| Crystal | Space group | Case | Functional | Remark | Electron affinity (EA) [eV] | experiment |
|---|---|---|---|---|---|---|
| tetradymite-type Bi2Se2Te | - | 2D slab, 3 monolayers | PBE+D3(BJ) | - | 4.8 | - |
| AlGa5Se3S3 | - | 2D slab | PBE+D3 | doubtful | 3.7 | - |
| rhombohedral SnSb2Te4 | No. 166 | 2D slab, 1-layer slab | HSE | - | 4.2 | - |
| trigonal GaAl2P3 | No. 156 | (11-20) surface, film 3.9 angstroms in thickness | WC | - | 3.8 | - |
| W2MoS4Se2 | - | neutral vacant S site (site 2 of 4) in a sheet, 27-atom supercell | HSE06@PBE | doubtful | 4.1 | - |
| orthorhombic Hg5Se2Te3 | No. 44 | (100) surface, film 6.9 angstroms in thickness | GGA-PBE | - | 4.4 | - |
| WMoSe4 | Pmmn | sheet, 4 layers | BLYP | - | 3.7 | - |
| B1 AgCl | - | (001) surface, film 11.2 angstroms in thickness | GGA-PBEsol | - | 4.7 | AgCl (Fm-3m): electron affinity = 3 eV |
| orthorhombic Mg2ZnO3 | No. 71 | (001) surface, film 4.5 angstroms in thickness | GGA-PBEsol | - | 3.6 | - |
| monoclinic Ge3SSeTe | No. 8 | (010) surface, film 4.0 angstroms in thickness | GGA-PBE | - | 4.1 | - |
| Si-I | - | (110) surface, 7.7 Å film with H-terminated surfaces | HSE | - | 3.3 | - |
| t-ZrO2 | - | (100) surface, film 8.9 angstroms in thickness | GGA-PBE | - | 2.0 | ZrO2 (phase not stated): electron affinity = 2.07 eV |
| orthorhombic Na2MgCl4 | No. 55 | (100) surface, film 10.3 angstroms in thickness | GGA-PBEsol | - | 2.8 | - |
| orthorhombic GeSe | - | 2D slab, 3 monolayers | rev-vdW-DF2 | - | 3.8 | GeSe (Pnma): electron affinity = 4.27 eV (ionisation energy less the band gap) |
| wurtzite InN | No. 186 | (10-10) surface, film 9.2 angstroms in thickness | GGA-PBE | - | 4.7 | InN (P63mc): electron affinity = 5.7 eV |
| ZnSnSb2 | R3m | (11-20) surface, 4.4 Å film | DFT-LDA | - | 4.4 | - |
| rhombohedral Ga3Al2Sb5 | No. 160 | (11-20) surface, film 6.6 angstroms in thickness | GGA-PBE | - | 4.6 | - |
| monoclinic BiInSb2Te6 | No. 8 | 2D slab, 2 monolayers | PBE+D3 | doubtful | 4.1 | - |
| thortveitite-type Sc2Si2O7 | - | (110) surface, film 5.1 angstroms in thickness | DFT-LDA | - | 3.8 | - |
| fluorite-type SrF2 | - | (110) surface, film 14.3 angstroms in thickness | HSE | - | 0.9 | - |
| rhombohedral InGaAsSb | No. 160 | (11-20) surface, film 4.4 angstroms in thickness | PW91 | - | 3.8 | - |
| oldhamite (CaS) | - | (001) surface, film 11.3 angstroms in thickness | GGA-PBE | - | 2.4 | - |
| orthorhombic MgZn2Te3 | No. 44 | (100) surface, film 4.4 angstroms in thickness | WC | - | 2.8 | - |
| monoclinic BiSbSe2Te | No. 10 | 2D slab, 2 monolayers | PBEsol+D3(BJ) | - | 4.8 | - |
| orthorhombic LaTaO4 | No. 36 | (010) surface, film 22.5 angstroms in thickness | GGA-PBE | - | 2.8 | - |
| BN | - | 2D slab | GGA-PBEsol | - | 1.2 | - |
| hexagonal BP | No. 194 | 2D slab, 3 monolayers | DFT-LDA | - | 5.5 | - |
| Sc3InAlN5 | I4mm | (110) surface, 4.5 Å film | GGA-PBE | - | 3.1 | - |
| orthorhombic Zn3SO2 | No. 36 | (110) surface, film 10.2 angstroms in thickness | AM05 | - | 4.4 | - |
| orthorhombic GaAlAs2 | No. 31 | (100) surface, film 8.0 angstroms in thickness | r²SCAN | - | 4.0 | - |
| GaTe | - | neutral vacant Te site in a sheet, 36-atom supercell | r²SCAN | doubtful | 4.6 | - |
| hexagonal CdSe | - | (10-10) surface, film 14.9 angstroms in thickness | HSE | - | 4.3 | CdSe (hexagonal, P63mc): electron affinity = 4.95 eV |